Computed values

rhombohedral KAsF6, compare: mixture by GGA-PBEsol => V_0 (PBEsol) 14.56 Å³/atom, PBEsol formation energy -2.459 eV atom⁻¹ [measured: volume = 14.17 Å³/atom (291 K, diffraction)]
Be28Al3C14N3 in No. 44, compare: mixture by GGA-PBEsol => V_0 (PBEsol) 7.19 Å³/atom, PBEsol formation energy -0.378 eV atom⁻¹
pseudobrookite Fe2TiO5, compare: mixture by GGA-PBEsol => V_0 (PBEsol) 11.12 Å³/atom, PBEsol formation energy -1.926 eV atom⁻¹, maximum local magnetic moment (PBEsol) 3.39 Bohr magnetons [measured: volume = 11.32 Å³/atom (diffraction), formation enthalpy = -1753.5 kJ/mol, or -2.2717 eV/atom (pseudobrookite, 298 K)]
SrUTi2O6 in Pmn21, compare: mixture by GGA-PBEsol => V_0 (PBEsol) 11.71 Å³/atom, PBEsol formation energy -3.047 eV atom⁻¹, maximum local magnetic moment (PBEsol) 1.86 Bohr magnetons
perovskite SrPdH3, compare: elements by GGA-PBEsol => V_0 (PBEsol) 10.91 Å³/atom, PBEsol formation energy -0.604 eV atom⁻¹
MgTa2O6 in P42/mnm, compare: structure by GGA-PBEsol => V_0 (PBEsol) 11.39 Å³/atom, PBEsol formation energy -2.924 eV atom⁻¹ [measured: volume = 11.38 Å³/atom (diffraction)]
SrP2O6 in C2, compare: structure by GGA-PBEsol => V_0 (PBEsol) 14.10 Å³/atom, PBEsol formation energy -2.560 eV atom⁻¹ [measured: SrP2O6 (phase not stated): formation enthalpy = -587.5 kcal/mol (derived from vapour pressure data, Knudsen effusion); SrP2O6 (P21/c): volume = 13.76 Å³/atom (diffraction)]
Tm2In in No. 194, compare: mixture by GGA-PBEsol (remark: 4f levels left out) => V_0 (PBEsol) 25.81 Å³/atom, PBEsol formation energy -0.386 eV atom⁻¹ [measured: volume = 26.58 Å³/atom (diffraction)]
YAuSn in No. 186, compare: structure by GGA-PBEsol => V_0 (PBEsol) 22.79 Å³/atom, PBEsol formation energy -0.895 eV atom⁻¹ [measured: volume = 22.87 Å³/atom (diffraction)]
BaGdThAs3 in No. 156, compare: mixture by GGA-PBEsol => V_0 (PBEsol) 28.62 Å³/atom, PBEsol formation energy -1.348 eV atom⁻¹, maximum local magnetic moment (PBEsol) 6.93 Bohr magnetons
NaAlSnO4 in No. 174, compare: mixture by GGA-PBEsol => V_0 (PBEsol) 10.62 Å³/atom, PBEsol formation energy -2.189 eV atom⁻¹
NaVSiO5 in No. 15, compare: mixture by GGA-PBEsol => V_0 (PBEsol) 10.69 Å³/atom, PBEsol formation energy -2.451 eV atom⁻¹
KOH·2H2O in No. 99, compare: mixture by GGA-PBEsol => V_0 (PBEsol) 9.07 Å³/atom, PBEsol formation energy -1.246 eV atom⁻¹ [measured: KOH(H2O)2 (phase not stated): formation enthalpy = -251.2 kcal/mol, or -1.21 eV/atom (298.15 K)]
η-carbide W3Ni3C, compare: mixture by GGA-PBEsol => V_0 (PBEsol) 11.78 Å³/atom, PBEsol formation energy -0.088 eV atom⁻¹
Na2S in No. 189, compare: structure by GGA-PBEsol => V_0 (PBEsol) 20.84 Å³/atom, PBEsol formation energy -1.037 eV atom⁻¹ [measured: Na2S (Fm-3m): volume = 23.39 Å³/atom (diffraction), formation enthalpy = -364.8 kJ/mol (298 K)]
MgTa3H5 in No. 8, compare: mixture by GGA-PBEsol => V_0 (PBEsol) 9.31 Å³/atom, PBEsol formation energy -0.238 eV atom⁻¹